Computed values

According to OFR2, B4P2AsSb in R3m (at 6 GPa) has a calculated energy gap of 0.27 eV.
According to HSE06 hybrid DFT, Cd4Hg2S3TeSe2 in Cm has a calculated energy gap of 0.72 eV.
According to DSH, LiKAl2S4 in I-4 has a calculated energy gap of 5.56 eV.
According to HISS, MgZnGe2As4 in I-4 has a calculated energy gap of 1.61 eV.
According to evGW0@r2SCAN, CdZn3Se3Te in R3m has a calculated energy gap of 1.83 eV.
According to DFT (PBEsol), SrCdBiF in P4/nmm (uniaxially strained by +2% along [110], zero transverse strain) has a calculated energy gap of 0.31 eV.
At the HSE06 hybrid DFT level, ScNiPdIn in F-43m shows a calculated energy gap of 0.00 eV.
According to MS-PBEl, Ca2Cu2AsSb in P-6m2 (-1.2% (10-10) biaxial strain) has a calculated energy gap of 0.00 eV.
At the TPSS level, Rh2InSn3 in Fmm2 shows a calculated energy gap of 0.00 eV.
According to HSE06 hybrid DFT, WTi2TaC4 in R3m (on the lattice of WTi2VC4) has a calculated energy gap of 0.00 eV.
At the TM level, Y2RuPdZn in Imm2 shows a calculated energy gap of 0.00 eV.
According to r2SCAN50, Li2CdSiSe4 in I-4 (-0.8% strain applied along the [100] axis) has a calculated energy gap of 5.92 eV.
According to LAK, BaLuTe2 in P4/mmm has a calculated energy gap of 0.00 eV.
At the DD-r2SCANH level, hexagonal cadmium sulfide (under an applied pressure of 3 GPa) shows a calculated energy gap of 2.69 eV. As measured, CdS (P63mc) at ambient pressure has a band gap of 2.4 eV (bulk).
According to TASK, MgZnO2 in P4/mmm (at 5 GPa) has a calculated energy gap of 3.41 eV. When Mg0.5Zn0.5O (alloy) is measured, the band gap is 4.5 eV (film, metastable solid solution).
According to N12-SX, BaCuAlSi2 in I-4m2 (uniaxially strained by +1.6% along [001], zero transverse strain) has a calculated energy gap of 0.00 eV.
At the HSE06 hybrid DFT level, VIr in Cmcm shows a calculated energy gap of 0.00 eV.
According to B1WC, BeCdGe2As4 in I-4 has a calculated energy gap of 1.08 eV.
At the HISS level, Zr2MgIn in Pmmm shows a calculated energy gap of 0.00 eV.
At the DFT (PBEsol) level, La2ScCu in P4mm (same cell size and shape as La2ScAg) shows a calculated energy gap of 0.00 eV.
At the r2SCAN+SOC level, PtAg3 in Pm-3m (+3% uniaxial strain along [111]) shows a calculated energy gap of 0.00 eV.
According to HSE06 hybrid DFT, V3Cu2 in I4/mmm (under an applied pressure of 9 GPa) has a calculated energy gap of 0.00 eV.
According to rMS-RPBEl, NbAuAl2 in P4/mmm has a calculated energy gap of 0.00 eV.
At the HSE06 hybrid DFT level, Pt3Au2Cu in P-3m1 shows a calculated energy gap of 0.00 eV.
At the WC level, Rb2MgZnF6 in Fm-3m shows a calculated energy gap of 5.86 eV.
According to HSE06 hybrid DFT, VMo2Mn in F-43m has a calculated energy gap of 0.00 eV.
At the LC-ωPBE level, GaAl2BN4 in I-42m (under an applied pressure of 6 GPa) shows a calculated energy gap of 9.53 eV.
At the HSE06 hybrid DFT level, TaNb2AsSb2 in Imm2 shows a calculated energy gap of 0.00 eV.
According to HSE12s, Sr2RuTlO6 in Fm-3m (remark: not the ground state) has a calculated energy gap of 2.36 eV.
According to DD-RSH-CAM, Be2SSe in I-42d has a calculated energy gap of 4.16 eV.
According to revPBE0, strontium orthostannate (Sr2SnO4) in P2_1/m has a calculated energy gap of 4.95 eV. Experiment gives Sr2SnO4 (Cmce) an optical gap of 4.6 eV (roughly, at an unstated temperature, by optical absorption).
At the r2SCAN meta-GGA level, Rb3LaCl6 in C2/m shows a calculated energy gap of 5.35 eV.